Calculations on SrMgZnGa2 [I-4m2] (external pressure of 1 GPa) with optB88-vdW yield an atomic volume of 22 Å³/atom.
With DFT (PBEsol), we obtain for V2MnFeRu4 [I4/mmm] an atomic volume of 13 Å³/atom.
Calculations on TiV2 [I4/mmm] with DFT (r2SCAN) yield an atomic volume of 15 Å³/atom.
As measured, Al4CO4 (Cmc21) has a volume of 12.46 Å³/atom (diffraction). Calculations on Al4CO4 [I-4] with DFT (LDA) yield an atomic volume of 12 Å³/atom.
Calculations on CaMg7O8 [P3m1] with DFT (PBEsol) yield an atomic volume of 12 Å³/atom.
Calculations on In4Co4BiSb3 [P-43m] (+2% uniaxial strain along [110]) with PET-OMat-S (machine-learned potential) yield an atomic volume of 21 Å³/atom.
With hybrid DFT (HSE06), we obtain for V2Cr3 [I4/mmm] (under biaxial strain of -0.5% in the (110) plane) an atomic volume of 12 Å³/atom.
Calculations on ScSbSe3 [P2_1/m] (uniaxially strained by +1% along [100]) with HSE06+D3(BJ) yield an atomic volume of 25 Å³/atom.